Task: estimate the r2SCAN result for Y4Se5Te (C2/m).
Answer: unit-cell edge length a 17.95 Å, b 4.160 Å and lattice parameter c 8.550 Å

Task: estimate the PBEsol result for hexagonal IrNpSn (#189).
Answer: unit-cell edge length a 7.293 Å and lattice parameter c 3.982 Å

Q: What does r2SCAN give for In6As5Sb (P-1)?
A: The unit-cell edge length a is 4.048 Å, the b is 7.064 Å and the lattice parameter c is 10.76 Å.

Task: estimate the r2SCAN result for trigonal Cd3HgS6Zn2 (#156).
Answer: unit-cell edge length a 8.064 Å and lattice parameter c 20.00 Å

Task: estimate the r2SCAN result for orthorhombic Mn2Ni5Si (#55).
Answer: unit-cell edge length a 4.966 Å, b 9.824 Å and lattice parameter c 3.705 Å

Q: What does r2SCAN give for S substituting for Sb in Ca2Au2PSb (P3m1) (1 in 9)?
A: The unit-cell edge length a is 4.463 Å, the lattice parameter c is 8.019 Å, the average distance from the dopant site to its 3 nearest neighbors is 2.480 Å and the ΔV_atom/V_atom is -0.933 %.

Q: What does r2SCAN give for the point defect Ni_{Rh} (next to 8 Rh and 4 V) in tetragonal GaRh6V (#123) (substitution level 1/24)?
A: The unit-cell edge length a is 3.790 Å, the lattice parameter c is 7.529 Å, the average distance from the dopant site to its 12 nearest neighbors is 2.624 Å and the ΔV_atom/V_atom is -0.692 %.

Task: estimate the r2SCAN result for the point defect Rh_{Ni} in nickel(II) orthosilicate spinel (substitution level 1/16) (remark: doubtful).
Answer: unit-cell edge length a 8.066 Å, average distance from the dopant site to its 6 nearest neighbors 2.139 Å and ΔV_atom/V_atom 0.899 %

Task: estimate the r2SCAN result for cubic N3Y4 (#221).
Answer: unit-cell edge length a 4.899 Å

Q: What does r²SCAN+rVV10 give for orthorhombic Nb2TaTe8W (#44)?
A: The unit-cell edge length a is 3.664 Å, the b is 27.46 Å, the lattice parameter c is 6.335 Å, the D_calc is 8.187 g/cm³, the nearest-neighbor distance averaged over all atoms is 2.766 Å and the average nearest-neighbor distance around Nb (CN = 6) is 2.793 Å.

Q: What does PBEsol give for a freestanding sheet of MoPtSe6V?
A: The unit-cell edge length a is 3.239 Å, the b is 18.32 Å and the thickness t measured between outermost atomic centres is 3.657 Å.

Q: What does r2SCAN give for TaNb7As3P5 (C2)?
A: The unit-cell edge length a is 10.68 Å, the b is 11.57 Å and the lattice parameter c is 4.785 Å.

Q: What does r2SCAN give for Rb2CrF6 (Fm-3m)?
A: The unit-cell edge length a is 8.481 Å.
In experiments on it, a = 8.506 Å (cubic).

Task: estimate the r2SCAN result for Sr substituting for Ba (6-fold site) in Ba8AuN2 (C2/m) (4.17% Sr).
Answer: unit-cell edge length a 16.38 Å, b 9.822 Å, lattice parameter c 7.451 Å, avg. dopant–NN distance 2.376 Å and ΔV_atom/V_atom -1.067 %

Task: estimate the r2SCAN result for the point defect Pt_{Ir} in monoclinic Ca2IrLa2 (#10) (substitution level 1/6).
Answer: unit-cell edge length a 5.624 Å, b 5.624 Å, lattice parameter c 5.895 Å, average distance from the dopant site to its 6 nearest neighbors 2.906 Å and ΔV_atom/V_atom 0.664 %

Task: estimate the r2SCAN result for tetragonal Ge2MnZr (#129).
Answer: unit-cell edge length a 3.753 Å, lattice parameter c 9.536 Å, D_calc 7.206 g/cm³, nearest-neighbor distance averaged over all atoms 2.610 Å and smallest interatomic separation 2.484 Å

Q: What does HSE06 give for the point defect Mn_{Mg} (site 1 of 3) in wadsleyite (dimagnesium silicate) (#74) (substitution level 1/8)?
A: The unit-cell edge length a is 5.741 Å, the b is 11.47 Å, the lattice parameter c is 8.306 Å, the average distance from the dopant site to its 6 nearest neighbors is 2.136 Å and the ΔV_atom/V_atom is 1.669 %.

Q: What does r2SCAN give for the point defect P_{Te} (site 2 of 2) in monoclinic CdCu2SeSnTe3 (#8) (x_P = 8.33%)?
A: The unit-cell edge length a is 8.614 Å, the b is 8.645 Å, the lattice parameter c is 7.391 Å, the average distance from the dopant site to its 4 nearest neighbors is 2.374 Å and the ΔV_atom/V_atom is -2.305 %.

Q: What does r2SCAN give for the point defect Br_{Cl} in tetragonal Ba4ClSbTe2 (#139) (substitution level 1/5)?
A: The unit-cell edge length a is 6.975 Å, the lattice parameter c is 14.06 Å, the average distance from the dopant site to its 6 nearest neighbors is 3.575 Å and the ΔV_atom/V_atom is 0.384 %.

Task: estimate the r2SCAN result for the point defect Ga_{Sn} in monoclinic CrRbSe4Sn (#6) (substitution level 1/4).
Answer: unit-cell edge length a 6.493 Å, b 3.788 Å, lattice parameter c 8.578 Å, average distance from the dopant site to its 6 nearest neighbors 2.610 Å and ΔV_atom/V_atom -1.735 %

Task: estimate the r2SCAN result for Yb2SnGe2 (P4/mbm).
Answer: unit-cell edge length a 7.351 Å
Experiment gives it a = 7.403, c = 4.353 Å (single crystal, single-crystal XRD).

Task: estimate the HSE06 result for the point defect Na_{Ag} (site 2 of 2) in monoclinic Ag2O4SiZn (#7) (substitution level 1/8).
Answer: unit-cell edge length a 5.438 Å, b 5.540 Å, lattice parameter c 8.806 Å, average distance from the dopant site to its 4 nearest neighbors 2.358 Å and ΔV_atom/V_atom -0.406 %

Task: estimate the r2SCAN result for Ti2Ru3Ga (P4/mmm).
Answer: unit-cell edge length a 3.059 Å and lattice parameter c 9.038 Å

Task: estimate the r²SCAN+D3(BJ) result for the point defect Nb_{Ta} in triclinic Pt3S2Se8Ta2 (#2) (substitution level 1/4).
Answer: unit-cell edge length a 3.594 Å, b 8.359 Å, lattice parameter c 11.27 Å, average distance from the dopant site to its 6 nearest neighbors 2.638 Å and ΔV_atom/V_atom 0.343 %